{"compound": "Nb1 O8 Ti1 V2", "space_group": "Cmm2", "method": "PBEsol", "ΔHf [eV/atom]": -2.65}
{"compound": "Al1 Ga1 Sb2", "space_group": "Cm", "system": "uniaxial strain ∥ [010]: +1.5%", "method": "HSE06@PBE", "computed bandgap energy [eV]": 1.01}
{"compound": "Cr2 Cs1 P2", "space_group": "I4/mmm", "method": "PET-OMat-S (machine-learned potential)", "bulk modulus B0 [GPa]": 28}
{"compound": "NaLiBa2As2", "space_group": "P-62m", "method": "PBE", "cell volume per atom [Å³/atom]": 29.6}
{"compound": "S1 Se1 Sn2", "system": "2D sheet", "method": "PBEsol", "remark": "doubtful", "CBM depth below vacuum [eV]": 3.42}
{"compound": "cubic cesium lead bromide", "system": "uniaxial strain ∥ [111]: -2.4%", "method": "PBEsol", "computed bandgap energy [eV]": 1.29}
{"compound": "Ge1 O8 Si3", "space_group": "C2/m", "system": "under biaxial strain of +1% in the (100) plane", "method": "PBE+D3(BJ)", "conduction-band effective mass [m_e]": 0.43}
{"compound": "InGaNSb", "space_group": "R3m", "method": "PET-OMat-S (machine-learned potential)", "elastic stiffness coefficient c44 [GPa]": 20.04}
{"compound": "Bi2WO6", "space_group": "Aea2", "lab value": "Bi2WO6 (Pca21): volume = 13.53 Å³/atom (296 K, diffraction)", "method": "PBEsol", "cell volume per atom [Å³/atom]": 13.7}
{"compound": "Al2 In1", "space_group": "P-3m1", "method": "PET-OMAD-S (machine-learned potential)", "ΔHf [eV/atom]": 0.10}
{"compound": "O5 Ta1 V1", "space_group": "Pm", "system": "pressurized to 6 GPa", "lab value": "O5 Ta1 V1 (Pnma) at ambient pressure: volume = 16.19 Å³/atom (diffraction)", "method": "PBEsol", "cell volume per atom [Å³/atom]": 11.5}
{"compound": "Bi1 O2 S2 Sb1", "space_group": "Cmmm", "method": "MACE-MPA-0 (machine-learned potential)", "bulk modulus B0 [GPa]": 71}
{"compound": "Co1 Nb1 Ru1", "space_group": "Imma", "system": "under biaxial strain of -2% in the (100) plane", "method": "PBEsol", "cell volume per atom [Å³/atom]": 13.4}
{"compound": "Cs1 F4 H2 K1", "space_group": "I422", "system": "under biaxial strain of +0.8% in the (001) plane", "method": "HSE06@PBE", "computed bandgap energy [eV]": 8.64}
{"compound": "Mg1 O2 Zn1", "space_group": "P3m1", "lab value": "Mg0.5Zn0.5O (alloy): band gap = 4.5 eV (film, metastable solid solution)", "method": "HSE06@PBE", "computed bandgap energy [eV]": 3.58}
{"compound": "ZrTa2C3", "space_group": "P21/m", "system": "+1% uniaxial strain along [001]", "method": "r2SCAN+rVV10", "electronic DOS in a window of about ±0.4 eV centered on the Fermi energy [states/eV per atom]": 0.275}
{"compound": "cubic zirconia", "lab value": "a = 5.117 Å (cubic fluorite, high-temperature phase), density = 5.89 g/cm³ (cubic, single crystal, synthetic gem cubic zirconia)", "method": "PBE", "unit-cell parameter a [Å]": 5.102, "volumetric mass density [g/cc]": 6.163, "average nearest-neighbor distance [Å]": 2.209}
{"compound": "alpha-magnesium orthosilicate", "lab value": "formation enthalpy = -2174 kJ/mol (298 K)", "method": "SevenNet-0+D3(BJ) (machine-learned potential)", "ΔHf [eV/atom]": -2.94}
{"compound": "Be3 C1 S1", "space_group": "P3m1", "system": "under biaxial strain of -1.2% in the (0001) plane", "method": "HSE06@PBE", "computed smallest direct gap [eV]": 2.982}
{"compound": "Cd2 Pb1 Se4 Zn1", "space_group": "P3m1", "system": "pressurized to 3 GPa", "method": "PBE", "unit-cell parameter a [Å]": 4.195, "c [Å]": 14.93, "volumetric mass density [g/cc]": 5.934, "average nearest-neighbor distance [Å]": 2.593, "min. Zn–1NN distance [Å]": 2.476, "maximum first-shell Zn–neighbour separation r_max [Å]": 2.504}
{"compound": "Ga1 In1 S2", "system": "2D sheet, biaxial strain ε∥ = -3%", "method": "CHGNet 0.3.0 (machine-learned potential)", "E_strained − E_unstrained [meV atom⁻¹]": 6.721, "average in-plane stress (tensile positive) [N/m]": -1.374}
{"compound": "Be3ZnO4", "space_group": "I-42m", "method": "PBE+D3(BJ)", "ΔHf [eV/atom]": -2.37}
{"compound": "Ba2 Nb1 O6 Sc1", "space_group": "P4/mmm", "system": "(001) biaxial strain, ε∥ = +4.5%, ε⊥ = 0", "method": "PBE", "remark": "doubtful", "conduction-band effective mass [m_e]": 0.50}
{"compound": "Cs2Pb2Cl3I3", "space_group": "P-4m2", "method": "LDA", "computed smallest direct gap [eV]": 1.699}